Simulation summary

tetragonal Ag2PdGeO4 [I-4m2, No. 119]; SevenNet-l3i5 (machine-learned potential) (remark: without LO-TO splitting); ω_max(Γ) 611 1/cm
trigonal ZnSiN2 [P3m1, No. 156]; r2SCAN+D3(BJ); calculated lowest direct band-gap energy E_dir 1.230 eV
tetragonal CdCo2SiO5 [P4/nmm, No. 129]; PBE+U; formation energy per atom -1.88 eV atom⁻¹
trigonal InAl2P3 [P3m1, No. 156]; GW (G0W0@PBE); calculated energy gap 1.89 eV
tetragonal GeHf5N8 [I-4, No. 82]; PET-OMat-S (machine-learned potential); formation energy per atom -1.27 eV atom⁻¹
cubic BaZrO3 [Pm-3m], +4.5% biaxial strain in the (001) plane, other dimensions held; DFT-PBE; mean distance to the closest neighbouring atom 2.345 angstrom; d_min(Zr–first shell) 2.118 angstrom; maximum first-shell Zr–neighbour separation r_max 2.213 angstrom
monoclinic CdSnO2 [P21/m, No. 11]; DFT-r2SCAN; directionally averaged hole effective mass (harmonic mean) 0.876 m₀
cubic MoSi2 [Fm-3m, No. 225]; LDA (VWN)+SOC; density of states at the Fermi energy 0.734 states/eV per atom; mean Fermi speed 4.212 10⁵ m/s
InAlBN3 [Cm]; PET-OMAD-S+D3(BJ) (machine-learned potential); formation energy per atom -0.75 eV atom⁻¹
monoclinic ordered CuGa0.5Al0.5O2 [P2/m, No. 10]; DFT-PBE (remark: doubtful); directionally averaged hole effective mass (harmonic mean) 1.091 m₀
monoclinic ordered CoGe0.5Si0.5 [P21, No. 4]; optB88-vdW; calculated energy gap 0.00 eV
orthorhombic Ge3ZrO8 [Cmmm, No. 65]; SevenNet-l3i5 (machine-learned potential); volume 10.2 Å^3/atom
rhombohedral BaAl2TiO6 [R32, No. 155]; DFT-PBEsol; formation energy per atom -2.77 eV atom⁻¹
tetragonal ordered SnTi0.5Zr0.5O3 [P4/mmm, No. 123]; DFT-PBEsol; calculated lowest direct band-gap energy E_dir 1.525 eV
GaIn2N2As [P3m1]; TPSS; electronic density of states near the Fermi level (within about 0.2 eV) 0.087 states/eV per atom
tetragonal WSe3 [P-421m, No. 113]; DFT-PBE; calculated energy gap 0.57 eV
monoclinic LaLuF6 [P2/m, No. 10]; PET-MAD-S 1.6 (machine-learned potential); volume 15.7 Å^3/atom
cubic HgGaAl4Se8 [F-43m, No. 216]; DFT-PBE; formation energy per atom -0.68 eV atom⁻¹
hexagonal SnWS4 [P-6m2, No. 187]; DFT-HSE06 (remark: doubtful: the step to a band edge, which was taken from another method's bands, may not hold here); calculated lowest direct band-gap energy E_dir 1.750 eV
tetragonal Ca2Ni4Cu2P5 [I4/mmm, No. 139]; DFT-PBE; net magnetization 0.00 μB/atom
cubic YScO3 [Pm-3m, No. 221]; GW (G0W0@LDA); calculated energy gap 3.88 eV [measured: YScO3 (phase not stated): band gap 5.8 eV (film, co-sputtered on Ge)]
rock-salt AlSb [Fm-3m, No. 225]; DFT-PBE; volume 23.9 Å^3/atom [measured: AlSb (F-43m): volume 28.86 Å³/atom (diffraction)]
orthorhombic PbBiO2Cl [Cmcm, No. 63]; r2SCAN+rVV10; volume 19.3 Å^3/atom [measured: volume 19.49 Å³/atom (diffraction)]
BiSb [P21/m]; DFT-PBE; GH 17.21 GPa; polycrystalline Young's modulus (Hill) 43.72 GPa
monoclinic Fe4SbB3O10 [Cm, No. 8]; PBE+U; net magnetization 0.00 μB/atom
monoclinic PbSnS2 [P21/m, No. 11]; rev-vdW-DF2; total energy with respect to the Pmc21-ordered phase 11.01 meV per atom
monoclinic Ta3VN4O4 [Cm, No. 8], +3% [010] uniaxial strain; DFT-PBE; calculated energy gap 1.23 eV
HfTeS2, two-dimensional structure; DFT-PBEsol (remark: doubtful: it includes the strain energy of another functional's geometry); formation energy per atom -1.09 eV atom⁻¹
tetragonal ZnRhCrO4 [P4322, No. 95]; PBE+U; net magnetization 0.00 μB/atom
cubic ordered Sn0.375Si0.625 [P-43m, No. 215]; DFT-PBE (remark: doubtful: it includes the strain energy of another functional's geometry); formation energy per atom 0.15 eV atom⁻¹
rhombohedral BiRuAl2O6 [R3, No. 146]; PET-OMat-S (machine-learned potential); elastic stiffness constant C44 66.25 GPa
TiAl [P-6m2]; rSCAN; electronic density of states near the Fermi level (within about 0.2 eV) 1.167 states/eV per atom; mean Fermi speed 3.105 10⁵ m/s